crystal & space group & case & lab value & theory & remark & maximum zone-center phonon frequency (no LO-TO splitting) [1/cm] \\
\hline
Al$_{3}$As$_{4}$Ga$_{2}$P & Imm2 & under 2 GPa & - & GFN1-xTB (tight binding) & without LO-TO splitting & 398 \\
Sr2Bi2O7 & Imma & - & - & r²SCAN & without LO-TO splitting & 681 \\
CaCu$_{2}$S$_{4}$Si & I$\bar{4}$2m & - & - & MACE-MPA-0 (machine-learned potential) & without LO-TO splitting & 490 \\
Al$_{4}$Rh$_{3}$Ru & Pmmm & - & - & GGA-PBEsol & without LO-TO splitting & 360 \\
F$_{7}$KLa$_{2}$ & Cmmm & - & - & GGA-PBEsol & without LO-TO splitting & 466 \\
Al$_{3}$W$_{2}$ & P4/m & - & - & PET-MAD-S 1.6 (machine-learned potential) & without LO-TO splitting & 396 \\
Ba$_{2}$Cu$_{3}$S$_{5}$ & Cmmm & (001) biaxial strain, ε = +3% & - & PET-MAD-S 1.6 (machine-learned potential) & without LO-TO splitting & 340 \\
F$_{2}$Mg & Pa$\bar{3}$ & under 2 GPa & F2Mg (P42/mnm) at ambient pressure: highest zone-centre phonon 515 cm⁻¹ (polarized Raman scattering at room temperature) & GGA-PBEsol & without LO-TO splitting & 470 \\